Calculations on Mo12Ge12Si12H (space group Pm) (no spin) with r2SCAN yield a D_calc of 7.28 g/cm^3, an energy of cohesion of 4.94 eV per atom and a density of states at the Fermi energy of 0.087 per eV per atom.

With r²SCAN+U+rVV10, we obtain for V₂TeO₈ (space group P3̄, #147) an exfoliation energy of 19.9 meV/Å^2 and a non-dispersion part of the exfoliation energy of 8.2 meV/Å^2.

With the study of adsorption in the RPA (on RPBE's orbitals and structures), we obtain for the (10-10) surface of NiAs-type PtSb (space group P63/mmc) (sites: 2) an energy of on-top H relative to its most favourable other adsorption site in the random phase approximation of 0.46 eV and a ΔE_RPA(top − best non-top site) for CO of 0.17 eV.

Calculations on a (101̄2)-oriented WRu₇ surface (space group P6̄m2, #187) with r2SCAN yield an E_surf of 3.22 J/m2.

Calculations on Os₂AlSi (space group Fm3̄m, #225) with r2SCAN yield a D_calc of 13.99 g/cm^3, an energy above the convex hull of competing phases of 21 meV/atom, an energy of cohesion of 6.56 eV per atom and a density of states at the Fermi energy of 0.44 per eV per atom.

With r²SCANh, we obtain for Ca₂Be₁₃N₁₀ (space group C2, #5) a calculated direct band gap of 4.04 eV, a D_calc of 2.99 g/cm^3 and an energy above the convex hull of competing phases of 88 meV/atom.

Calculations on NaInS₂ (space group R3̄m, #166) with HSE06 yield a calculated direct band gap of 3.03 eV and a calculated band gap with SOC of 2.80 eV. Experimentally, NaInS2 (R-3m) has a band gap of 2.3 eV.

Calculations on Zr₃Fe₄Al₁₂ (space group P6₃/mmc, #194) with r2SCAN yield a D_calc of 4.78 g/cm^3, an energy above the convex hull of competing phases of 29 meV/atom, an energy of cohesion of 4.57 eV per atom and a density of states at the Fermi energy of 0.42 per eV per atom.

With r²SCAN+U, we obtain for Mn₃In₃TiSbO₁₂ (space group R3, #146) a formation enthalpy of -2.12 eV per atom.

Calculations on CrZr₂O₄(AsO₄)₂ (space group Pbcn, #60) with r2SCAN yield an average volume per atom of 16.5 Å³/atom.

With r²SCAN+rVV10, we obtain for HgTi₄Se₈I (space group R3m, #160) a D_calc of 4.02 g/cm^3, an energy of cohesion of 4.15 eV per atom and a density of states at the Fermi energy of 0.392 per eV per atom.

Calculations on Ba₃Ga₃Ge₂TaO₁₄ (space group P321, #150) with r2SCAN yield a compression modulus of 98 GPa.

Calculations on Mg₂HgZnSe₄ (space group I4̄2m, #121) with r²SCAN+rVV10 yield a formation enthalpy of -0.98 eV per atom.

With r²SCAN+rVV10, we obtain for Cd₁₆TeS₁₅ (space group Im3̄m, #229) a formation enthalpy of -0.71 eV per atom.

Calculations on MgScHf₂N₄ (space group I4̄m2, #119) with r2SCAN yield a net spin moment of 0.00 μB/atom.

With HSE06, we obtain for GeB₄O₇ (space group P1̄, #2) a calculated direct band gap of 4.87 eV.

Calculations on V₃FePt₂ (space group P4/mmm, #123) with r2SCAN yield a rigidity modulus of 95 GPa and a tensile modulus of 245 GPa.

Calculations on a (111)-oriented SrAl₂ThO₆ surface (space group P4/nbm, #125) with r2SCAN yield an E_surf of 1.52 J/m2.

Calculations on Sc₂C (space group P3̄m1, #164) with r2SCAN yield an elongation of the Wulff shape of 1, a flatness of the Wulff polyhedron of 1.37, an average surface energy γ_avg of the Wulff particle of 1.22 J/m2, an energy of formation of a 5 nm nanocrystal of -0.369 eV per atom and a proportion of the equilibrium crystal habit covered by {0001} faces of 20 %.

With r²SCAN+rVV10, we obtain for Ba₂AgSb (space group Fm3̄m, #225) a D_calc of 5.95 g/cm^3, an energy above the convex hull of competing phases of 48 meV/atom and an energy of cohesion of 3.47 eV per atom.

Calculations on calcite-type AlBO₃ with HSEsol yield an average volume per atom of 7.8 Å³/atom. Experiment gives it a volume of 7.91 Å³/atom (diffraction).

With HSE06, we obtain for La₂TiO₅ (space group P2₁/c, #14) a calculated energy gap of 4.36 eV.

With the study of a defect (r²SCAN, against HSE06's band edges), we obtain for O vacancy in CaYScO4 (space group Pnma) an E_f(V_O) at EF = E_VBM + Eg/2 in the O-poor limit of -2.04 eV.

Calculations on AcO (space group P3m1, #156) with r²SCAN+rVV10 yield a D_calc of 8.79 g/cm^3, an energy above the convex hull of competing phases of 55 meV/atom, an energy of cohesion of 6.34 eV per atom and a density of states at the Fermi energy of 0.13 per eV per atom.